Within r2SCAN+rVV10, ZnSiO3 (space group R-3) is found to have a net magnetic moment μ of 0.00 Bohr magnetons per atom. Within r2SCAN meta-GGA, Al3CaLiN4 (space group #88) is found to have a net magnetic moment μ of 0.00 Bohr magnetons per atom. BeCuP (space group #186) was studied in HSE06 hybrid DFT, where its net magnetic moment μ equals 0.00 Bohr magnetons per atom. Within r2SCAN meta-GGA, NaAgBi2S4 (space group C2/m) is found to have a net magnetic moment μ of 0.00 Bohr magnetons per atom. IrI4F2 (space group #139) was studied in rev-vdW-DF2, where its net magnetic moment μ equals 0.00 Bohr magnetons per atom. Th3Rh2B2N3 (space group #139) was studied in r2SCAN meta-GGA, where its net magnetic moment μ equals 0.00 Bohr magnetons per atom. Within r2SCAN meta-GGA, TlPtK (space group #62) is found to have a net magnetic moment μ of 0.00 Bohr magnetons per atom. Ba2P2Se6 (space group P21/c) was studied in r2SCAN+rVV10, where its net magnetic moment μ equals 0.00 Bohr magnetons per atom. Within r2SCAN meta-GGA, L10 CoPt (space group P4/mmm) is found to have a net magnetic moment μ of 1.23 Bohr magnetons per atom. In experiments on CoPt (P4/mmm), the net moment is 1.2 μB/atom. Within DFT (PBEsol), Cu3Te2S (space group #38) is found to have a net magnetic moment μ of 0.00 Bohr magnetons per atom. Sr2OsH6 (space group Fm-3m) was studied in r2SCAN meta-GGA, where its net magnetic moment μ equals 0.00 Bohr magnetons per atom. Within HSE06 hybrid DFT, CaLi4SeS2 (space group #166) is found to have a net magnetic moment μ of 0.00 Bohr magnetons per atom. GaOs3SiP (space group #19) was studied in r2SCAN meta-GGA, where its net magnetic moment μ equals 0.00 Bohr magnetons per atom. CuAg2BaSe3 (space group #11) was studied in r2SCAN meta-GGA, where its net magnetic moment μ equals 0.00 Bohr magnetons per atom. Within r2SCAN+rVV10, Ga2PtLi2 (space group #166) is found to have a net magnetic moment μ of 0.00 Bohr magnetons per atom. PbHfO3 (space group Ima2) was studied in r2SCAN meta-GGA, where its net magnetic moment μ equals 0.00 Bohr magnetons per atom. Within r2SCAN meta-GGA, Cd16K3 (space group #126) is found to have a net magnetic moment μ of 0.00 Bohr magnetons per atom. Within r2SCAN+rVV10, MoSe2O7 (space group C2) is found to have a net magnetic moment μ of 0.00 Bohr magnetons per atom. NaSrNiGe (space group Cmcm) was studied in r2SCAN meta-GGA, where its net magnetic moment μ equals 0.00 Bohr magnetons per atom. MgTe2O5 (space group #60) was studied in r2SCAN meta-GGA, where its net magnetic moment μ equals 0.00 Bohr magnetons per atom. Nb3K3RbSbO12 (space group #8) was studied in r2SCAN meta-GGA, where its net magnetic moment μ equals 0.00 Bohr magnetons per atom. AgIBr (space group #2) was studied in vdW-DF3-opt2, where its net magnetic moment μ equals 0.00 Bohr magnetons per atom. HBO2 (space group #19) was studied in r2SCAN+rVV10, where its net magnetic moment μ equals 0.00 Bohr magnetons per atom. Within r2SCAN+rVV10, WRb2S4 (space group #62) is found to have a net magnetic moment μ of 0.00 Bohr magnetons per atom.